DFT results

tetragonal CaSc2Si2 (P4_2/mnm) / r²SCAN / magnetization M: 0.00 Bohr magnetons per atom
trigonal CrISe (P3m1) / r2SCAN+rVV10 / density: 5.54 g/cm³ / atomization energy per atom: 3.34 eV atom⁻¹
monoclinic GeMnN5Si2 (P2_1/m) / r²SCAN / calculated bandgap: 1.90 eV
monoclinic CuMn2O4 (copper manganite) (P2_1/c) / r2SCAN+U / volume: 10.5 Å3/atom [observed: CuMn2O4 (Fd-3m): volume 10.25 Å³/atom (diffraction)]
tetragonal SiTa7 (P4/mmm) / r²SCAN / magnetization M: 0.00 Bohr magnetons per atom
RbLiCl2 (P41212) / PBE0 / formation enthalpy: -2.00 eV atom⁻¹
hexagonal S7W3 (P6_3cm) / r2SCAN+rVV10 / volume: 20.6 Å3/atom
hexagonal K2NiP (P-6m2) / r²SCAN / formation enthalpy: -0.36 eV atom⁻¹
cubic As3SbTh3 (P2_13) / r2SCAN+rVV10 / density: 9.42 g/cm³ / formation energy with respect to competing phases: 41 meV/atom / atomization energy per atom: 5.81 eV atom⁻¹
hexagonal Mo3N4Tc (P6_3mc) / r²SCAN / magnetization M: 0.00 Bohr magnetons per atom
ZnAlCrO4 (Imma) / derived from the RPA on the spins' coupling (on r2SCAN+U's orbitals) / RPA energy of the ferromagnetic state relative to the most stable antiparallel order: 16 meV per magnetic atom
orthorhombic O6TcTi2 (Pbcn) / r²SCAN / volume: 10.5 Å3/atom